Calculated properties

compound & space group & case & theory & remark & maximum zone-center phonon frequency (no LO-TO splitting) [cm^-1] & measured \\
\hline
VC & P-6m2 & - & r2SCAN & without LO-TO splitting & 512 & - \\
In1 S1 Sb1 Te2 & - & nanosheet, at the lattice parameters of BiSbSTe2 & MACE-MPA-0 (machine-learned potential) & without LO-TO splitting & 193 & - \\
Ga2 S2 Se1 & No. 44 & (100) plane strained biaxially by +1.2% & PBE & without LO-TO splitting & 327 & - \\
PtTe2 & P-3m1 & - & LDA & without LO-TO splitting & 172 & - \\
Ga1 In1 N2 & No. 115 & (001) plane strained biaxially by +1%, remaining dimensions unchanged & GFN1-xTB (tight binding) & without LO-TO splitting & 426 & - \\
BST50 & No. 107 & - & PBE & without LO-TO splitting & 768 & - \\
silicon carbide & No. 166 & uniaxial [11-20] strain of -1.6% & GFN1-xTB (tight binding) & without LO-TO splitting & 841 & unstrained SiC (3-layer polytype, F-43m): highest zone-centre phonon 795 cm⁻¹ (Raman) \\
cubic zirconium monophosphide & - & - & PBEsol & without LO-TO splitting & 334 & - \\
palladium monosilicide & No. 221 & pressurized to 1.5 GPa & r2SCAN & without LO-TO splitting & 150 & - \\
K1 La1 S6 Sn2 & No. 123 & - & PET-OMat-S (machine-learned potential) & without LO-TO splitting & 320 & - \\
In1 N2 Sc1 & No. 123 & +1.12% shear deformation between [100] and [001] & PBEsol & without LO-TO splitting & 507 & - \\
diamond (carbon) & - & (001) plane strained biaxially by +1% & LDA & without LO-TO splitting & 1318 & unstrained C (diamond, Fd-3m): highest zone-centre phonon 1332 cm⁻¹ (single crystal, T2g, Raman) \\
Ge2SeS & P4/mmm & - & PBE & without LO-TO splitting & 125 & - \\
fluorite-type CoSi2 & Fm-3m & -4.5% biaxial strain in the (001) plane, other dimensions held & PET-OMat-S (machine-learned potential) & without LO-TO splitting & 395 & - \\
Ga1 In1 Se1 Te1 & No. 187 & pressurized to 4 GPa & PBE+D3(BJ) & without LO-TO splitting & 294 & - \\
Ga1 In1 O3 & No. 161 & uniaxial [11-20] strain of +1.6% & r2SCAN & without LO-TO splitting & 651 & - \\